First-principles data

* tetragonal calcium tungsten oxide (CaWO4) (space group I41/amd, #141): r²SCAN electron band mass 1.16 m_e
* cubic TaV (space group Pm-3m, #221): r²SCAN D(E) averaged from about 0.2 eV below to about 0.2 eV above E_F 1.624 states/eV per atom, average Fermi velocity 4.411 10⁵ m/s, ħω_p (directional average) 8.163 eV, direction-averaged ρλ 3.975 10⁻¹⁶ Ω m²
* α-germanium monotelluride, at 0.5 GPa: PBE calculated energy gap 0.54 eV; vs experimental value: GeTe (R3m) at ambient pressure: optical gap 0.5 eV
* NbIr3 (space group Pm-3m), on the lattice of HfIr3: PBE (remark: without LO-TO splitting) highest Γ-point phonon frequency 148 cm^-1
* AgAl (space group P2/m): PBEsol calculated energy gap 0.00 eV
* trigonal N3Ti2Zr (space group P-3m1, #164): PBEsol c-axis resistivity scaling figure of merit (ρ_0λ) 6.996 10⁻¹⁶ Ω m²
* TiTa2C3 (space group I4/mmm): RPBE D(E) averaged from about 0.2 eV below to about 0.2 eV above E_F 0.324 states/eV per atom
* tetragonal C2SiTa (space group P-4m2, #115): LDA E_form 0.05 eV atom⁻¹
* rutile ZnF2 (space group P42/mnm): PBE V/N 12.2 A^3/atom; vs experimental value: volume 11.56 Å³/atom (293 K, diffraction)
* hexagonal close-packed titanium, (0001) biaxial strain, ε = -0.8%: PET-MAD-S 1.6 (machine-learned potential) V/N 17.3 A^3/atom; vs experimental value: unstrained Ti (P63/mmc): volume 17.66 Å³/atom (diffraction)
* tetragonal lead titanium oxide, -2.4% equibiaxial strain in (001), other strain components zero: PBE+U E_strained − E_unstrained 17.50 meV/atom, mean in-plane stress σ_∥ (positive = tensile) -9.822 GPa
* α-yttrium dicarbide, at 3 GPa: r²SCAN D(E) averaged from about 0.2 eV below to about 0.2 eV above E_F 0.243 states/eV per atom, average Fermi velocity 9.766 10⁵ m/s, ħω_p (directional average) 7.116 eV, bare in-plane plasma frequency ω_p,ab 6.552 eV, Drude plasma energy ħω_p along the c axis 8.129 eV, direction-averaged ρλ 10.34 10⁻¹⁶ Ω m²
* Cs2ClF (space group P4/mmm): PBEsol (remark: doubtful: the cell and its end members may not have kept one structure) alloy formation enthalpy from the Fm-3m parent compounds CsF and CsCl 90.15 meV/atom
* cubic Cl7FSr4 (space group P-43m, #215): vdW-DF-C09 (remark: doubtful: the cell and its end members may not have kept one structure) alloy formation enthalpy from the Fm-3m parent compounds SrF2 and SrCl2 63.71 meV/atom
* β1-AlCu3, at 20 GPa: r²SCAN D(E) averaged from about 0.2 eV below to about 0.2 eV above E_F 0.241 states/eV per atom, average Fermi velocity 12.42 10⁵ m/s, ħω_p (directional average) 9.643 eV, direction-averaged ρλ 6.725 10⁻¹⁶ Ω m²
* hexagonal lanthanum(III) oxide (space group P-3m1, #164), -2.4% strain applied along the [0001] axis: WC electron band mass 1.23 m_e
* rock-salt CaS (space group Fm-3m): GW (G0W0@PBE) calculated energy gap 4.04 eV; vs experimental value: band gap 4.41 eV
* Ti3NbN4 (space group Pm-3m): PBE V/N 9.9 A^3/atom
* hexagonal MoN2Ti (space group P-6m2, #187): PBEsol (remark: doubtful) phonon-limited basal-plane resistivity at 300 K 32.72 μΩ-cm, ρ_c (phonon-limited, 300 K) 110.4 μΩ-cm, electron-phonon coupling parameter 0.197, electronic mean free path ℓ at 300 K 6.592 nm
* L12 AuCu3 (space group Pm-3m, #221), at 4 GPa: PBEsol D(E) averaged from about 0.2 eV below to about 0.2 eV above E_F 0.275 states/eV per atom, G_VRH 62.24 GPa, polycrystalline Young's modulus (Hill) 168.7 GPa, C11 242.5 GPa, C12 170.8 GPa, C44 90.05 GPa; vs experimental value: AuCu3 (Pm-3m) at ambient pressure: C11 190.7 GPa (single crystal); AuCu3 (fcc, Fm-3m) at ambient pressure: Young's modulus 114.74 GPa (polycrystal); AuCu3 (fcc, Pm-3m) at ambient pressure: C12 138.3 GPa (single crystal, ordered), C44 66.3 GPa (single crystal, ordered)
* B3 aluminum arsenide, -1% strain applied along the [111] axis: LDA electron band mass 0.41 m_e; vs experimental value: unstrained AlAs (F-43m): electron mass 0.34 m_e (300 K, density-of-states, per valley)
* BN (space group F-43m), +1.5% biaxial strain in the (001) plane: PBE+D3 E_strained − E_unstrained 6.918 meV/atom, mean in-plane stress σ_∥ (positive = tensile) 12.65 GPa
* half-Heusler FeSbV: PET-OMat-S+D3(BJ) (machine-learned potential) V/N 15.6 A^3/atom
* cubic dicopper oxide (Cu2O) (space group Pn-3m, #224), (001) biaxial strain, ε = -1%: rev-vdW-DF2 electron band mass 0.94 m_e; vs experimental value: unstrained Cu2O (Pn-3m): electron mass 0.99 m_e
* zinc-blende gallium(III) arsenide, +1.2% strain applied along the [110] axis: PET-OMAD-S (machine-learned potential) minimum optical phonon frequency ω_min at the Γ point (imaginary modes negative) 251.9 cm^-1
* orthorhombic iron disulphide, +1.5% strain applied along the [001] axis: PET-OMAD-S+D3(BJ) (machine-learned potential) mean phonon thermal conductivity κ_ph at a temperature of 300 K 69.32 W/(m·K), average κ_L at 300 K (isotopically pure) 74.13 W/(m·K); vs experimental value: unstrained FeS2 (Pa-3): thermal conductivity 40 W/(m K) (polycrystal, 300 K)
* CaSi2 (space group I41/amd): PBEsol c-axis resistivity scaling figure of merit (ρ_0λ) 30.45 10⁻¹⁶ Ω m²
* tetragonal AgAlNiTi (space group P4mm, #99): PBE E_form -0.29 eV atom⁻¹
* cubic potassium cesium antimonide (CsK2Sb) (space group Fm-3m, #225): HSE06 calculated energy gap 1.75 eV; vs experimental value: band gap 1.0 eV (cubic, AlCu2Mn type, p-type)
* LiI (space group Fm-3m), -2% uniaxial strain along [001]: PBEsol E_strained − E_unstrained 1.399 meV/atom, tension-positive uniaxial stress -0.851 GPa
* cubic Mo3W (space group Fm-3m, #225): PBEsol bulk elastic modulus 293 GPa
* SrCa3Zn2N4 (space group Amm2): PBEsol average distance from Sr to its 5 nearest neighbors 2.557 Å